Computed values

HSE gives K3Cr2P3S12 in P2_1/c (remark: it relaxed far from the starting structure) a mean atomic volume of 28.6 Å^3/atom. In the lab, it shows a volume of 26.15 Å³/atom (diffraction).

PBE0 predicts that ZrCl4 (zirconium(IV) chloride) in P2/c has a calculated Eg (direct) of 5.91 eV.

GGA-PBEsol gives DyCuGe in P6_3mc a formation energy of -0.73 eV atom⁻¹.

OFR2 gives orpiment (arsenic(III) sulfide) in P2_1/c a mean atomic volume of 23.8 Å^3/atom. When As2S3 (P21/c) is measured, the volume is 23.38 Å³/atom (diffraction).